Task: estimate the PBEsol result for the actinium mononitride (10-10) surface (P6_3mc, #186) (7.3 Å thick layer).
Answer: ionization energy 2.07 eV

Task: estimate the HSE06@PBE result for the (11-20) surface of Zn2PI (P3m1) (6.1 Å film).
Answer: electron affinity 3.22 eV

Task: estimate the PBEsol result for the (11-20) surface of AuAlO2 (R-3m) (7.2 Å film).
Answer: surface energy 1.43 J/m2

Task: estimate the PBE0 result for 2H-MoSSe.
Answer: calculated widest gap near the Fermi level 2.078 eV and calculated gap between filled and empty levels 2.078 eV
When MoSSe (Janus 1H monolayer, P3m1) is measured, the optical gap is 1.75 eV (monolayer, 77 K, photoluminescence).

Q: What does PET-OMat-S (machine-learned potential) give for the rocksalt stannous selenide (110) surface (Fm-3m, #225) (18.9 Å thick layer)?
A: The surface energy is 0.27 J/m2.

Task: estimate the PBEsol result for substitutional In on the Au site (In_Au) (6-fold site) in Au7Cs4Sn2 (R-3m, #166) (substitution level 1/14).
Answer: substitution energy 0.32 eV

Q: What does LDA give for the hexagonal GaInO3 (10-10) surface (P6_3/mmc, #194) (11.4 Å thick layer)?
A: The ionization energy is 6.30 eV.

Q: What does PBE+D3(BJ) give for HfSn2S6 (C2/m) (remark: doubtful)?
A: The mean electron mass is 0.68 m_e.

Task: estimate the revPBE result for the (11-20) surface of GaAl3N3P (P3m1) (8.3 Å film).
Answer: calculated band gap 0.75 eV

Task: estimate the LDA result for orthorhombic PtSi (Pnma) (remark: doubtful: it includes the strain energy of another functional's geometry).
Answer: energy of formation -0.73 eV/atom
When it is measured, the formation enthalpy is -120 kJ/mol (298.15 K).

Task: estimate the PET-OMAD-S (machine-learned potential) result for Al2C4Ta3Ti3 (P3m1, #156).
Answer: bulk modulus 174 GPa

Task: estimate the PBE+D3(BJ) result for Cl substituting for S in MoVS2Te2 (P-6m2) (25% Cl).
Answer: density of states within about 0.4 eV of the Fermi level 0.652 states/eV per atom, spin polarisation near the Fermi level -6.60 %, net spin moment of the cell 2.71 μB and largest spin moment on one atom 0.687 μB

Q: What does PBE give for the AuLi2P (0001) surface (P6_3/mmc, #194) (3.9 Å thick layer)?
A: The surface energy is 0.40 J/m2.

Task: estimate the PBE result for AlGaMgO4 (R3m, #160).
Answer: lattice constant a 3.174 Å and lattice constant c 25.60 Å

Q: What does PBEsol give for the AlN2Sc (11-20) surface (P3m1, #156) (6.7 Å thick layer)?
A: The electron affinity is 2.17 eV.

Task: estimate the r2SCAN result for Ga2InO6Sc (R3, #146).
Answer: mean electron mass 0.31 m_e

Q: What does PBE give for YLuNb2O8 (P1)?
A: The mean distance from Lu to its 7 nearest neighbours is 2.269 Å.

Task: estimate the optB88-vdW result for the Ge3Sn4 (001) surface (C2/m, #12) (12.3 Å thick layer) (remark: doubtful: it includes the strain energy of another functional's geometry).
Answer: surface energy 0.36 J/m2

Task: estimate the RPBE result for a (100) film of GePt2Si (thickness ≈ 7 Å, indices referred to the ordered cell, Sn substituted for the outermost Ge).
Answer: work function 4.61 eV

Task: estimate the PBE0@PBE result for the boron nitride (110) surface (F-43m, #216) (5.1 Å thick layer).
Answer: electron affinity 2.97 eV
Experiment gives BN (cubic, F-43m) an electron affinity of -0.3 eV.

Q: What does PBE give for In5P2As3 (R3m)?
A: The lowest optical phonon at the zone centre (negative if imaginary) is 32.08 cm⁻¹.

Q: What does PBEsol give for the fluorite-type cobalt disilicide (110) surface (5.6 Å thick layer)?
A: The work function is 4.95 eV.
In the lab, CoSi2 (Fm-3m) shows a work function of 4.62 eV (polycrystal).

Q: What does HSE06@PBE give for GaInSSe (R3m, #160)?
A: The calculated smallest direct gap is 1.117 eV.

Q: What does PBE+D3(BJ) give for a sheet of BiSbSeTe2 (C2/m, #12) (layer count 1)?
A: The electron affinity is 4.36 eV.

Q: What does SevenNet-l3i5 (machine-learned potential) give for GeN2OSi (Cc, #9)?
A: The energy of formation is -1.11 eV/atom.

Q: What does PBE give for GaIn3Te4 (I422, #97) (remark: doubtful: the cell and its end members may not have kept one structure)?
A: The energy of mixing from InTe and GaTe in the I4/mcm structure is 26.11 meV/atom.

Task: estimate the PBEsol+D3(BJ) result for the (110) surface of rock-salt ZnO (Fm-3m) (12.1 Å film).
Answer: ionization energy 4.94 eV
In the lab, ZnO (P63mc) shows an ionisation energy of 7.4 eV.

Q: What does PBE+D3(BJ) give for Sc substituting for Mo (site 1 of 3) in MoSTe (Cm) (1 in 9)?
A: The calculated widest gap near the Fermi level is 0.570 eV and the calculated gap between filled and empty levels is 0.000 eV.

Q: What does r2SCAN+rVV10 give for substitutional P on the Se site (P_Se) (site 1 of 3) in Cd4Se5Zn (I-4m2, #119) (10% P-doped) (remark: doubtful)?
A: The net spin moment of the cell is 0.338 μB and the largest spin moment on one atom is 0.093 μB.

Task: estimate the HSE06@PBE result for the lanthanum yttriate (11-20) surface (P3m1, #156) (7.6 Å thick layer).
Answer: calculated smallest direct gap 4.574 eV

Q: What does PBE give for Y3AlN4 (P-43m) (remark: doubtful: it includes the strain energy of another functional's geometry)?
A: The energy of formation is -1.31 eV/atom.

Q: What does HSE06@PBE give for a sheet of aurous bromide?
A: The electron affinity is 2.80 eV.